Task: estimate the DFT (PBEsol) result for AlGaIn3Sb5 [Cm, no. 8].
Answer: ρ 5.416 g cm⁻³, mean nearest-neighbor separation 2.708 angstrom, unit cell dimension a 23.36 angstrom, length of lattice vector b 4.500 angstrom, lattice parameter c 6.365 angstrom and ∠(a, c) of the conventional cell 105.8 degrees

Task: estimate the DFT (PBEsol) result for IrMn3N [Pm-3m, no. 221] (-0.5% biaxial strain in the (001) plane) (remark: doubtful).
Answer: ρ 12.12 g cm⁻³, mean nearest-neighbor separation 2.003 angstrom, shortest Mn nearest-neighbour distance 1.847 angstrom, maximum distance from Mn to its first-shell neighbors 1.862 angstrom and ε_⊥ (normal to the (001) plane) 0.294 %

Task: estimate the DFT (PBE) result for HfSi2Ta [Cmmm, no. 65].
Answer: volume 16.8 Å3/atom

Q: What does DFT (PBEsol) give for BGa2N4Sb [Cm, no. 8] (at 5 GPa)?
A: The unit cell dimension a is 11.30 angstrom, the length of lattice vector b is 2.966 angstrom, the lattice parameter c is 5.469 angstrom, the ρ is 6.424 g cm⁻³, the mean nearest-neighbor separation is 1.781 angstrom and the average Sb-site bond length (4 nearest neighbors) is 2.124 angstrom.

Q: What does PET-OMat-S (machine-learned potential) give for Co2Ta [Fd-3m, no. 227]?
A: The isotropic shear modulus μ (Hill approximation) is 115.0 GPa, the polycrystalline Young's modulus (Hill) is 292.6 GPa, the stiffness matrix element C11 is 341.6 GPa, the stiffness matrix element C12 is 149.2 GPa, the stiffness matrix element C44 is 129.7 GPa and the ν_VRH is 0.271.

Task: estimate the DFT (PBE) result for BrClCs2 [C2/m, no. 12].
Answer: unit cell dimension a 16.96 angstrom, length of lattice vector b 5.112 angstrom, lattice parameter c 8.871 angstrom, ρ 3.343 g cm⁻³, mean nearest-neighbor separation 3.586 angstrom and ∠(a, c) of the conventional cell 100.1 degrees

Q: What does PBEsol+D3 give for AlBNSb [P-6m2]?
A: The volume is 18.6 Å3/atom.

Task: estimate the PBE+U result for MnO6SeSr2 [C2/m, no. 12].
Answer: net magnetic moment μ 0.00 μB/atom

Task: estimate the DFT (PBE) result for nickeline (AsNi) (-2.4% biaxial strain in the (0001) plane, other dimensions held).
Answer: mean nearest-neighbor separation 2.412 angstrom, shortest Ni nearest-neighbour distance 2.412 angstrom and maximum distance from Ni to its first-shell neighbors 2.523 angstrom

Task: estimate the r2SCAN meta-GGA result for MnAuSb [F-43m] (remark: not the ground state; without LO-TO splitting).
Answer: maximum zone-center phonon frequency (no LO-TO splitting) 141 1/cm

Task: estimate the r2SCAN meta-GGA result for GeIn2O7Si [Cm, no. 8] (remark: doubtful: it includes the strain energy of another functional's geometry).
Answer: ΔE_f -2.17 eV per atom

Task: estimate the DFT (PBE) result for GeSiTi2 [C2/m, no. 12] (-2.4% biaxial strain in the (010) plane).
Answer: density of states N(E) averaged over approximately E_F ± 0.2 eV 0.508 states/eV per atom, strain energy 11.11 meV/atom and average in-plane stress (tensile positive) -4.928 GPa

Q: What does GW (G₀W₀@LDA) give for rhombohedral BaO3Ti (+3% shear strain between [0001] and [11-20])?
A: The calculated band gap is 4.14 eV.
When unstrained BaO3Ti (tetragonal, P4mm) is measured, the band gap is 3.2 eV (approximate).

Task: estimate the LAK result for PdPtSi2 [Pmn21, no. 31] (+3% uniaxial strain along [010]).
Answer: density of states N(E) averaged over approximately E_F ± 0.2 eV 0.233 states/eV per atom

Q: What does PBE+D3(BJ) give for MoS2TaTe2 [P3m1, no. 156] (at 1 GPa)?
A: The unit cell dimension a is 3.377 angstrom, the lattice parameter c is 12.59 angstrom, the ρ is 7.961 g cm⁻³, the mean nearest-neighbor separation is 2.540 angstrom, the shortest Te nearest-neighbour distance is 2.716 angstrom and the maximum distance from Te to its first-shell neighbors is 2.773 angstrom.

Task: estimate the DFT-LDA result for rutile O2Ti [P42/mnm, no. 136] (+4.5% shear strain between [100] and [001]).
Answer: strain energy 7.919 meV/atom and shear stress τ 5.571 GPa

Q: What does PET-OMat-S (machine-learned potential) give for CP2Ta3 [R32, no. 155]?
A: The compression modulus is 221 GPa.

Task: estimate the DFT (PBE) result for As2Ga3P [P3m1, no. 156].
Answer: stiffness matrix element C33 140.4 GPa, stiffness matrix element C44 39.30 GPa, ν_VRH 0.228, hardness (Vickers, empirical estimate) 6.658 GPa, longitudinal wave velocity of the polycrystalline aggregate 5.134 km/s and polycrystalline transverse sound velocity 3.047 km/s

Task: estimate the MACE-MPA-0 (machine-learned potential) result for BaSnNb2O6 [P4/mmm].
Answer: isotropic shear modulus μ (Hill approximation) 49.25 GPa, polycrystalline Young's modulus (Hill) 135.1 GPa, stiffness matrix element C11 298.4 GPa, stiffness matrix element C12 116.1 GPa, stiffness matrix element C13 120.0 GPa and stiffness matrix element C33 267.6 GPa

Q: What does DFT (PBE) give for CuMn5Sb2 [I4/mcm, no. 140]?
A: The unit cell dimension a is 9.936 angstrom and the lattice parameter c is 5.016 angstrom.

Q: What does DFT (PBEsol) give for AlCoNiTi [P4mm, no. 99]?
A: The density of states N(E) averaged over approximately E_F ± 0.2 eV is 0.931 states/eV per atom, the mean Fermi velocity ⟨v_F⟩ is 2.673 10⁵ m/s, the ħω_p (directional average) is 4.303 eV, the intraband plasma energy for polarisation parallel to the basal plane is 3.939 eV, the unscreened plasma frequency along c is 4.951 eV and the orientation-averaged ρλ product is 8.763 10⁻¹⁶ Ω m².

Task: estimate the r2SCAN meta-GGA result for NaVS2 [P-3m1].
Answer: volume 18.3 Å3/atom
Experimentally, NaVS2 (R3m) has a volume of 16.98 Å³/atom (diffraction).

Task: estimate the PBE+D3(BJ) result for rock-salt ZnO [Fm-3m].
Answer: volume 9.9 Å3/atom
In experiments on ZnO (P63mc), the volume is 11.90 Å³/atom (293 K, diffraction).

Q: What does DFT (PBEsol) give for Al2CFe6 [P4/mmm, no. 123]?
A: The net magnetic moment μ is 1.09 μB/atom.